Q: What does r2SCAN+rVV10 give for Si1 Te1 (space group P-3m1)?
A: The cell parameter a is 3.858 Å and the unit cell dimension c is 23.96 Å.

Q: What does r2SCAN give for a neutral Bi-on-Sc antisite (next to 2 Bi, 1 Se and 3 Te) in Sc4BiTe2Se (space group P2/m) (32-atom cell)?
A: The D(E) averaged from about 0.4 eV below to about 0.4 eV above EF is 0.531 states/eV per atom.

Q: What does LDA give for the (010) surface of Cu5 Ru1 Ti6 (space group Cmm2) (6.5 Å film)?
A: The calculated electronic band gap is 0.00 eV.

Task: estimate the BEEF-vdW result for ordered Cd0.2Hg0.8S0.4Se0.6 (space group Imm2) (remark: doubtful: it includes the strain energy of another functional's geometry).
Answer: formation energy -0.15 eV/atom

Q: What does HSE06 give for the (100) surface of Au1 Cs1 S1 (space group Cmcm) (10.4 Å film)?
A: The calculated electronic band gap is 2.67 eV.

Task: estimate the HSE06 result for F1 Fe1 O3 Te1 (space group P21/c) (remark: not the ground state).
Answer: cell parameter a 5.148 Å, b lattice parameter 5.106 Å, unit cell dimension c 12.80 Å, density ρ 5.134 g cm⁻³, average nearest-neighbor distance 1.910 Å and cell angle beta (conventional cell) 105.6 deg
When it is measured, a = 5.067, b = 5.055 Å (single crystal, single-crystal X-ray diffraction, on the paper's own axes).

Q: What does PBEsol give for a neutral Ti-on-Co antisite (4-fold site) in Ti4Co7Ge6 (space group Im-3m) (34-atom cell)?
A: The mean outward NN displacement Δr around the defect is 0.101 Å and the maximum atomic displacement in the host lattice is 0.103 Å.

Q: What does PBEsol give for the (110) surface of Ga2 Ge1 Se1 (space group I-42d) (6.1 Å film)?
A: The vacuum work function is 4.76 eV.

Task: estimate the PBEsol result for the (110) surface of F6 K2 Na1 Rh1 (space group Fm-3m) (8.9 Å film).
Answer: EA 3.48 eV

Task: estimate the PET-OMat-S (machine-learned potential) result for Ge2 Pd1 Y3 Zn3 (space group P-62m).
Answer: formation energy -0.75 eV/atom

Q: What does r2SCAN give for Ga substituting for Si (5-fold site) in Sr2Pd4ZnSi3 (space group P-4m2) (6.67% Ga)?
A: The cell parameter a is 4.361 Å, the unit cell dimension c is 9.902 Å, the ⟨dNN⟩ (dopant site, 5-fold coordination) is 2.612 Å and the volumetric strain based on volume per atom is 0.470 %.

Q: What does AM05 give for iron incorporated on the titanium sublattice in NiAs-type TiSe (1 in 18)?
A: The D(E) averaged from about 0.4 eV below to about 0.4 eV above EF is 0.915 states/eV per atom, the spin polarization around the Fermi energy is -4.11 %, the net μ_spin per cell is 2.021 μB and the largest local spin magnetic moment μ_spin is 2.679 μB.

Task: estimate the r2SCAN result for Mg1 Sn1 Sr1 (space group Pnma).
Answer: V/N 29.6 A^3/atom
In experiments on it, the volume is 29.35 Å³/atom (diffraction).

Task: estimate the PBEsol result for the (100) surface of La1 Pd6 Te2 (space group I4mm) (4.1 Å film).
Answer: surface energy γ 1.04 J m-2

Task: estimate the r2SCAN result for the (001) surface of Ag1 F4 Mg1 (space group P21/c) (8.1 Å film).
Answer: average nearest-neighbor distance 1.963 Å, z_max − z_min of the slab's atomic positions 7.106 Å and minimum interatomic distance 1.907 Å

Task: estimate the HSE06 result for tantalum incorporated on the zirconium sublattice in Ag1 F11 Fe1 Zr2 (space group C2/m) (1 in 4) (remark: doubtful).
Answer: calculated maximum bandgap in the neighbourhood of the Fermi energy 2.248 eV, calculated highest occupied to lowest unoccupied eigenvalue gap 2.248 eV, net μ_spin per cell 7 μB and largest local spin magnetic moment μ_spin 3.753 μB